First-principles data

1. tetragonal Ruddlesden-Popper Sr₃Hf₂O₇: hybrid DFT (HSE06) calculated band gap 5.23 eV
2. GeSnO4 in P-421m: MACE-MPA-0 (machine-learned potential) volume 11.1 Å³ per atom
3. InScSi2O7 in C2: PW91 calculated smallest direct gap 3.708 eV
4. Si2N2O in Cmc21, +3% biaxial strain in the (001) plane, other dimensions held: DFT (LDA) (remark: without LO-TO splitting) highest zone-center phonon frequency 1004 cm⁻¹
5. ordered CdSe₀.₅Te₀.₅ in #156, -2% uniaxial strain parallel to [1-100]: AM05 volume 31.4 Å³ per atom
6. diarsenic tritelluride (As₂Te₃), 2D slab, +1.5% uniaxial strain along the shortest lattice vector: DFT (r2SCAN) lowest optical phonon at the zone centre (negative if imaginary) 31.45 cm⁻¹
7. Al₄NP₂As in #160: GFN1-xTB (tight binding) volume 19.3 Å³ per atom
8. fluorite-type nickel disilicide, -3% uniaxial strain parallel to [110]: DFT-PBEsol (remark: without LO-TO splitting) highest zone-center phonon frequency 357 cm⁻¹
9. ordered WSe₀.₅Te₁.₅, 2D slab: DFT-PBE calculated band gap 1.15 eV
10. zinc-blende Si₀.₅Ge₀.₅ in #216, at 4 gigapascals: CHGNet 0.3.0+D3(BJ) (machine-learned potential) (remark: without LO-TO splitting) highest zone-center phonon frequency 354 cm⁻¹ [measured: Si0.5Ge0.5 (diamond-type random alloy, Fd-3m): highest zone-centre phonon = 490 cm⁻¹ (film, 300 K, Raman scattering)]
11. Mg3CdZn2S6 in Pm: DFT (r2SCAN) mean distance from the S site to its 4 nearest neighbours 2.428 Å
12. strontium titanium lead oxide (Sr₂TiPbO₆) in #225: DFT-PBE mean electron effective mass 0.38 electron masses
13. BST 50/50 (BaSrTi₂O₆) in #123: DFT-PBEsol mean electron effective mass 0.55 electron masses
14. ordered Hf₀.₂₅Ti₀.₇₅Si₂ in #38, (100) in-plane biaxial strain of -3%: PET-OMat-S (machine-learned potential) energy relative to the unstrained cell 19.99 meV/atom, mean in-plane stress, positive in tension -7.540 GPa
15. Ga8Te3Se3S2 in Pm: SevenNet-l3i5+D3(BJ) (machine-learned potential) lowest optical phonon at the zone centre (negative if imaginary) 14.54 cm⁻¹
16. TiSiC₂ in #156: DFT-PBEsol static dielectric constant 19.6
17. yttrium scandium indium nitride (Y₂Sc₂InN₅) in #160: PET-OMAD-S (machine-learned potential) formation energy -1.52 eV per atom
18. strontium silver arsenide (SrAgAs) in #194: DFT (r2SCAN) (remark: doubtful: the gap is so narrow that the bands may be crossed or inverted) calculated smallest direct gap 0.086 eV
19. Pt₃NiGeSi₃ in #6, +2% uniaxial strain parallel to [001]: DFT-PBEsol density of states within about 0.2 eV of the Fermi level 0.299 states/eV per atom, energy relative to the unstrained cell 3.169 meV/atom, uniaxial stress, positive in tension 3.450 GPa
20. CaHgGeSb₂ in #187, (0001) in-plane biaxial strain of -0.8%: DFT-PBEsol density of states within about 0.2 eV of the Fermi level 0.580 states/eV per atom
21. yttrium aluminum nitride (YAl₂N₃) in #164: DFT-PBE shear modulus (Hill average) 118.5 GPa, Young's modulus (Hill average) 297.1 GPa, elastic constant C11 374.8 GPa, elastic constant C12 130.7 GPa, elastic constant C13 80.07 GPa
22. tungsten molybdenum rhenium sulfide (W₂MoReS₈) in #187, at 1 gigapascals: r2SCAN+D3(BJ) lattice constant a 3.168 Å, lattice constant c 24.21 Å, density 7.150 g/cm³, mean distance to the nearest neighbour 2.397 Å, shortest distance from W to its first shell of neighbours 2.404 Å, longest distance from W to its first shell of neighbours 2.405 Å
23. MoSeTe in #164: PET-OMAD-S+D3(BJ) (machine-learned potential) lowest optical phonon at the zone centre (negative if imaginary) 33.15 cm⁻¹
24. arsenous iodide (AsI₃), 2D slab, ε_biax = +1% in plane: DFT-PBEsol mean distance to the nearest neighbour 2.849 Å, height between the outermost atoms 3.305 Å, shortest distance from As to its first shell of neighbours 2.849 Å, longest distance from As to its first shell of neighbours 2.849 Å
25. zinc metasilicate (ZnSiO₃) in #44, +2.4% uniaxial strain parallel to [100]: DFT-PBE hole mass (harmonic mean over directions) 0.978 m_e
26. InSbSeTe₂, 2D slab: HSE03 (remark: doubtful: the step to a band edge, which was taken from another method's bands, may not hold here) calculated band gap 0.99 eV
27. BN in Fmm2, -1% uniaxial strain along [001]: GW (G0W0@PBEsol) calculated smallest direct gap 6.263 eV [measured: BN (hexagonal (layered), P63/mmc): smallest direct gap = 6.42 eV (film, 300 K, photocurrent excitation spectroscopy)]
28. Al2S3 in Cc, -3% biaxial strain in the (001) plane: PBE0@PBE calculated band gap 4.51 eV [measured: unstrained Al2S3 (P61): band gap = 4.1 eV]
29. tin(II) oxide (SnO), 2D slab, -1% uniaxial strain along the shortest lattice vector: DFT (r2SCAN) mean distance to the nearest neighbour 2.220 Å, height between the outermost atoms 2.354 Å, shortest distance from Sn to its first shell of neighbours 2.220 Å, longest distance from Sn to its first shell of neighbours 2.231 Å, transverse strain in the plane 0.986 %
30. Sr3Fe2O5Br2 in I4/mmm, +2.25% uniaxial strain along [001], other dimensions held: DFT (LDA) net magnetic moment 0.63 μB per atom
31. bismuth niobium carbide (BiNbC₂) in #186: DFT (LDA) formation energy 0.84 eV per atom
32. lead molybdenum tungsten oxide (Pb₂MoWO₈) in #82, -2% uniaxial strain parallel to [110]: DFT-PBEsol lattice constant c 12.02 Å, density 7.759 g/cm³, mean distance to the nearest neighbour 1.919 Å, shortest distance from Pb to its first shell of neighbours 2.565 Å, longest distance from Pb to its first shell of neighbours 2.635 Å, mean transverse strain 0.695 % [measured: unstrained PbMo0.5W0.5O4 (alloy, tungstenian wulfenite (chillagite), I41/a): density = 7.5 g/cm³ (single crystal, natural mineral, specific gravity, W:Mo about 1:1)]